First-principles data

titanium(IV) oxide (space group P4_12_12), P = 4.5 GPa | DFT (PBE) | static dielectric constant κ: 8.8; vs experiment: TiO2 (phase not stated) at ambient pressure: static permittivity 100 (typical value)
zircon thorium orthogermanate | DFT (PBEsol) | static dielectric constant κ: 14.3
CsKTe (space group F-43m) | DFT (PBEsol) | static dielectric constant κ: 6.5
Al2AsP (space group P-4m2), [001] axis strained by +3%, remaining dimensions unchanged | DFT-LDA | static dielectric constant κ: 11.3
In2AlGaO6 (space group R3), -3% biaxial strain parallel to (0001), zero out-of-plane strain | DFT (PBE) | static dielectric constant κ: 12.7
beta-carborundum, uniaxial [110] strain of -1.5% | DFT (PBE) | static dielectric constant κ: 10.3; vs experiment: unstrained SiC (3C, F-43m): static permittivity 9.7 (300 K)
Mg3ZnO4 (space group Pm-3m), applied [001]–[110] shear of +0.75% | DFT (r2SCAN) | static dielectric constant κ: 12.3
NaInS2 (space group R-3m), (0001)-plane biaxial strain: +2% | DFT (PBEsol) | static dielectric constant κ: 16.0
cubic caesium silver antimony chloride, applied [110]–[001] shear of +1.8% | DFT (PBEsol) | static dielectric constant κ: 12.8
NaAg3I4 (space group P-43m) | DFT (PBEsol) | static dielectric constant κ: 6.1
rutile germanium(IV) oxide | DFT (PBEsol) (remark: doubtful) | static dielectric constant κ: 13.9; vs experiment: static permittivity 14.5 (single crystal, in the basal plane, infrared reflectance)
rock-salt magnesium monoxide, [110] axis strained by +1.5%, remaining dimensions unchanged | DFT (PBE) | static dielectric constant κ: 11.3; vs experiment: unstrained MgO (Fm-3m): static permittivity 9.8 (bulk)
cubic perovskite potassium trifluoromagnesate, (110)-plane biaxial strain: +1% | DFT (PBE) | static dielectric constant κ: 7.2; vs experiment: unstrained KMgF3 (Pm-3m): static permittivity 5.98
ScInN2 (space group P3m1), (0001)-plane biaxial strain: -0.75% | DFT (PBEsol) | static dielectric constant κ: 12.8
InAl3P2As2 (space group Pm), (001)-plane biaxial strain: +2.4% | DFT (PBE) (remark: doubtful) | static dielectric constant κ: 12.7
chalcopyrite magnesium silicon nitride, +2.25% biaxial strain parallel to (001), zero out-of-plane strain | DFT (PBE) | static dielectric constant κ: 9.9; vs experiment: unstrained MgSiN2 (Pna21): static permittivity 9.5 (powder)
lanthanum copper oxyselenide (space group P4/nmm) | DFT (PBEsol) (remark: doubtful) | static dielectric constant κ: 19.4
Si2N2O (space group Cmc21), -2.4% uniaxial strain along [100] | DFT-LDA | static dielectric constant κ: 6.2; vs experiment: unstrained Si2N2O (Cmc21): static permittivity 6.17 (dielectric measurement at 1 MHz)
perite PbBiO2Cl, (100)-plane biaxial strain: -2% | DFT (PBEsol) | static dielectric constant κ: 24.3
ScAl3O6 (space group P-3m1), P = 4 GPa | DFT (PBE) | static dielectric constant κ: 14.5
CdZnSe2 (space group P-4m2) | DFT (PBE) (remark: doubtful) | static dielectric constant κ: 11.9
MgS2 (space group P6_3/mmc) | revPBE+D4 (remark: doubtful) | static dielectric constant κ: 8.8
Sc2InN3 (space group P-3m1) | DFT (r2SCAN) | static dielectric constant κ: 41.9
BaCuSeF (space group P4/nmm) | DFT (PBEsol) | static dielectric constant κ: 13.7